Zn3WN4 [P21] by HSE06@PBE => theoretical band gap 1.90 eV [expt.: Zn3WN4 (Pmn21): band gap = 4.0 eV (powder, diffuse reflectance)]
Ti3VO8 [Cm] by DFT-r2SCAN => shortest distance from V to its first shell of neighbours 1.670 Å, longest distance from V to its first shell of neighbours 1.670 Å
monoclinic HgMg₂S₂Se [Cm] by MACE-MPA-0 (machine-learned potential) => volume 25.8 Å³/atom
cubic CaHfO₆PbSr [F4̄3m] by revTPSS => electron effective mass 0.31 m_e
trigonal Ga₄S₂SeTe [P3m1], +0.8% (0001) biaxial strain by vdW-DF2 (remark: doubtful: the gap is so narrow that the bands may be inverted) => electron effective mass 0.11 m_e
trigonal HfMoN₂ [P3̄m1], -3% (101̄0) biaxial strain by PW91 (remark: doubtful) => mean Fermi velocity 3.353 10⁵ m/s
cubic perovskite O₃SrTi by GW (G0W0 from PBE) => theoretical band gap 3.20 eV [expt.: band gap = 3.25 eV (cubic perovskite)]
tetragonal As₂Ga₃P [I4̄m2], with the lattice vectors of Al₃PAs₂ by DFT (LDA) => electron effective mass 0.05 m_e
orthorhombic LuMgO₄Sc [Aem2], P = 6 GPa by DFT-PBE (remark: doubtful) => lattice constant b 5.353 Å, lattice constant c 11.10 Å, mean distance from the Lu site to its 4 nearest neighbours 2.150 Å
monoclinic AlGaO₃ by DFT-PBEsol => density 4.858 g/cm³, mean distance to the nearest neighbour 1.847 Å, lattice constant a 12.02 Å, lattice constant b 2.963 Å, lattice constant c 5.728 Å, β of the conventional cell 104.2 °
trigonal AlGaNP [P3m1] by DFT-PBEsol (remark: without LO-TO splitting) => highest zone-center phonon 685 cm-1
monoclinic Cr₃Se₄, under uniaxial strain of -1% in the [010] direction by DFT-PBE => lattice constant a 13.36 Å, lattice constant b 3.637 Å, lattice constant c 6.450 Å, density 5.621 g/cm³, mean distance to the nearest neighbour 2.545 Å, shortest distance from Se to its first shell of neighbours 2.499 Å [expt.: Cr3Se4 (C2/m): b = 3.607 Å (diffraction, on the paper's own axes); unstrained Cr3Se4 (monoclinic, NiAs-related, C2/m): density = 5.818 g/cm³ (X-ray density, X-ray diffraction)]
cubic Cs₃Sb [Fm3̄m], P = 2 GPa by DFT-PBE => birefringence (extraordinary less ordinary index) 0.000
tetragonal BaOSeSr [P4/mmm], P = 6 GPa by GW (G0W0 from PBE) => theoretical smallest direct gap 2.541 eV
xenotime-type O₄PSc, under uniaxial strain of -1.5% in the [110] direction by DFT-PBEsol (remark: doubtful) => electron effective mass 2.16 m_e
Mn2IrPd [P4/mmm] by DFT-r2SCAN => volume 14.5 Å³/atom